Computed values

Calculations on As4Te4 (P-1, no. 2) (spin-restricted) with r2SCAN+rVV10 yield a theoretical density of 5.52 g cm⁻³ and a cohesive energy of 2.73 eV atom⁻¹. Calculations on YCo (P63/mmc, no. 194) with r2SCAN meta-GGA yield a formation energy per atom of -0.10 eV atom⁻¹. Calculations on Cu3GeO5 (P-1, no. 2) with r2SCAN meta-GGA yield a largest local moment of 0.70 μ_B, a μ_0M_s of 0.03 T and a ferromagnetic stabilization energy relative to the lowest competing magnetic order of -47 meV per magnetic atom. With r2SCAN+U+rVV10, we obtain for Na2CoP2O7 (P-421m) a theoretical minimum vertical gap between the valence and conduction bands of 4.22 eV. Calculations on GdIn2O4 (Cm, no. 8) with r2SCAN meta-GGA yield a formation energy per atom of -2.39 eV atom⁻¹. Calculations on HfFe2Co2Al8 (C2/m) (double counting: fixed, bands: r2scan, kelvin: 600) with r2SCAN+DMFT at 600 K with a fixed double counting, paramagnetic yield an Eg (DMFT, paramagnetic) of 0.0 eV, a maximum single-axis long-lived local moment of the paramagnetic phase from DMFT of 0.86 μ_B and a highest DMFT-calculated instantaneous local moment along the quantization axis of 1.82 μ_B. Calculations on InIr2O6 (P21/m, no. 11) with r2SCAN meta-GGA yield a net magnetization of 0.00 μ_B/atom. Calculations on a (20-1)-oriented surface of Zr4PtSi4 (C2/m, no. 12) with r2SCAN meta-GGA yield an E_vac − EF of 4.24 eV. Calculations on MgGa2GeO6 (P2/c, no. 13) with r2SCAN meta-GGA yield a volume of 10.7 Å³/atom. Calculations on Ga4O5 (Cm) with r2SCAN meta-GGA yield a volume of 11.4 Å³/atom. Calculations on Mn2Pd9Cd (P4/mmm, no. 123) with r2SCAN meta-GGA yield a formation energy per atom of -0.34 eV atom⁻¹. Calculations on CoNiPd2 (P4/mmm) with r2SCAN meta-GGA yield a formation energy per atom of 0.05 eV atom⁻¹. Calculations on MnCoSi (P-62m) with r2SCAN meta-GGA yield a volume of 12.0 Å³/atom. Measurements on MnCoSi (Pnma) find a volume of 12.34 Å³/atom (diffraction). With DFT (PBEsol), we obtain for MoMn2C (Cmcm, no. 63) a theoretical band gap Eg of 0.00 eV. With r2SCAN meta-GGA, we obtain for Mn3Zn (P4/nmm, no. 129) a formation energy per atom of -0.07 eV atom⁻¹. Calculations on the (102) surface of ZrNb3Mn8 (P-4m2) with r2SCAN meta-GGA yield a surface energy per unit area of 2.27 J/m2. With r2SCAN+rVV10, we obtain for AuF4 (P21/c) an incompressibility of 24 GPa. Calculations on Sc2In2N3 (P3m1, no. 156) with r2SCAN meta-GGA yield a volume of 16.5 Å³/atom. Calculations on Ca3RuO5 (P4/mbm, no. 127) with r2SCAN meta-GGA yield a formation energy per atom of -2.53 eV atom⁻¹. Calculations on a (11-20)-oriented surface of CaNbO3 (R3c, no. 161) with r2SCAN meta-GGA yield a surface energy per unit area of 1.18 J/m2. Calculations on Mn2BiSb (Pmmn, no. 59) with r2SCAN meta-GGA yield a largest local moment of 4.00 μ_B, a μ_0M_s of 0.98 T, an abs(P(EF)) of 7 % and a ferromagnetic stabilization energy relative to the lowest competing magnetic order of 74 meV per magnetic atom. Calculations on Y2HfSi (P42/n) with r2SCAN meta-GGA (remark: the magnetic order is undecided) yield a net magnetization of 0.32 μ_B/atom. Calculations on Cr12O17 (C2, no. 5) with r2SCAN+U yield an incompressibility of 210 GPa. With r2SCAN+rVV10, we obtain for a (0001)-oriented surface of CdZnSnBiSbTe (P3m1, no. 156) a surface energy per unit area of 0.36 J/m2. With r2SCAN meta-GGA, we obtain for Li5Cd4Al2VS12 (Pm) a net magnetization of 0.00 μ_B/atom. Calculations on WTeO6 (Imma, no. 74) with HSE06 hybrid DFT yield a theoretical minimum vertical gap between the valence and conduction bands of 4.14 eV and a theoretical band gap with SOC of 3.80 eV. With r2SCAN+U+rVV10, we obtain for TiW2O7 (P-1, no. 2) (remark: the magnetic order is undecided) a net magnetization of 0.20 μ_B/atom. With r2SCAN meta-GGA, we obtain for Fe2Ga3 (P-3m1, no. 164) a theoretical density of 7.24 g cm⁻³, a cohesive energy of 3.67 eV atom⁻¹ and a N(EF) of 0.304 per eV per atom. With HSE06 hybrid DFT, we obtain for Cu3Al20Sb21 (P1, no. 1) a theoretical band gap Eg of 1.20 eV. With r2SCAN meta-GGA, we obtain for a (10-11)-oriented surface of FeNi3Ge4 (R3, no. 146) a surface energy per unit area of 0.77 J/m2. Calculations on Y7B3 (P21/m) with r2SCAN meta-GGA yield a theoretical density of 4.44 g cm⁻³, an energy above the convex hull of competing phases of 23 meV atom⁻¹, a cohesive energy of 5.00 eV atom⁻¹ and a N(EF) of 0.63 per eV per atom. With r2SCAN meta-GGA, we obtain for Bi4IrO9 (P1) a largest local moment of 0.90 μ_B, a μ_0M_s of 0.00 T and a ferromagnetic stabilization energy relative to the lowest competing magnetic order of -89 meV per magnetic atom.